According to PBE+U, EuIrLi (space group Pnma, no. 62) has a maximum spin magnetic moment on a single atom of 6.700 μ_B.
At the PBE+U level, CuF₁₂Li₆V (space group R3̄, no. 148) shows a maximum spin magnetic moment on a single atom of 1.010 μ_B.
At the PBE+U level, Ca2MnNiO5 (space group Ima2) shows a maximum spin magnetic moment on a single atom of 3.140 μ_B.
At the LAK level, O₆Pb₂RuZr (space group P4/mmm, no. 123) (remark: doubtful) shows a maximum spin magnetic moment on a single atom of 1.568 μ_B.
At the PBE+U level, CaFe2Ta2O9 (space group Cmc21) shows a maximum spin magnetic moment on a single atom of 4.220 μ_B.
In experiments on Mn3O4 (hausmannite, I41/amd), the ordered moment is 3.78 μB (for Mn, 29 K, tetrahedral A site). According to optB88-vdW, trimanganese tetraoxide (Mn₃O₄) (space group Fdd2, no. 43) has a maximum spin magnetic moment on a single atom of 4.164 μ_B.
When NaNiF3 (orthorhombic, Pnma) is measured, the ordered moment is 2 μB (for Ni, 4.2 K). At the WC level, post-perovskite sodium nickel fluoride shows a maximum spin magnetic moment on a single atom of 1.694 μ_B.
According to HSE, a free-standing 2D crystal of chromium(III) oxychloride (CrOCl) has a maximum spin magnetic moment on a single atom of 2.930 μ_B.
At the GGA-PBEsol level, Ca₂MnO₈Ti₂ (space group C2/m, no. 12) shows a maximum spin magnetic moment on a single atom of 2.390 μ_B.
According to HSE, NiAlF5 (space group C2/m) (+1.6% biaxial strain in the (001) plane) has a maximum spin magnetic moment on a single atom of 1.827 μ_B.
According to PBE0, lithium manganese silicate (Li₂MnSiO₄) (space group Fmm2, no. 42) has a maximum spin magnetic moment on a single atom of 4.501 μ_B.
At the GGA-PBE level, GeNi₄O₈Ti (space group F4̄3m, no. 216) (+0.75% biaxial strain parallel to (111)) shows a maximum spin magnetic moment on a single atom of 1.582 μ_B.
At the PBE+U level, RbInVO4 (space group Imm2) shows a maximum spin magnetic moment on a single atom of 0.940 μ_B.
At the r²SCAN level, Ca2CrNbO6 (space group P21/m) shows a maximum spin magnetic moment on a single atom of 2.800 μ_B.
According to PBE+U, CEuNa₂P₂ (space group P2₁/c, no. 14) has a maximum spin magnetic moment on a single atom of 6.700 μ_B.
According to GGA-PBE, In₃NiY₁₀ (space group P6₃/mmc, no. 194) has a maximum spin magnetic moment on a single atom of 0.000 μ_B.
At the GGA-PBE level, Br₁₀K₃Mo₂O (space group I4/mmm, no. 139) shows a maximum spin magnetic moment on a single atom of 1.474 μ_B.
In the lab, unstrained FeP (Pnma) shows an ordered moment of 0.46 μB (for Fe, 4.2 K, Fe I site). According to WC, MnP-type FeP (space group Pnma) (+1% biaxial strain in the (010) plane) has a maximum spin magnetic moment on a single atom of 0.561 μ_B.
According to r²SCAN, RbV4O10 (space group C2/m) has a maximum spin magnetic moment on a single atom of 0.430 μ_B.
According to rev-vdW-DF2, BrINi (space group R3m, no. 160) has a maximum spin magnetic moment on a single atom of 1.229 μ_B.
At the r²SCAN level, cadmium orthovanadate (Cd₃V₂O₈) (space group Pmc2₁, no. 26) shows a maximum spin magnetic moment on a single atom of 0.000 μ_B.
When MnNbP (Pnma) is measured, the ordered moment is 1.2 μB (for Mn). At the GGA-PBE level, MnNbP (space group Pnma, no. 62) shows a maximum spin magnetic moment on a single atom of 1.170 μ_B.
According to r²SCAN, MoNi₆O₁₆Sr₄ (space group Fmm2, no. 42) has a maximum spin magnetic moment on a single atom of 1.810 μ_B.
At the GGA-PBE level, CuGe₂O₆Zn₃ (space group P4mm, no. 99) (in the unit cell of CuGe₂Sn₃O₆) shows a maximum spin magnetic moment on a single atom of 0.083 μ_B.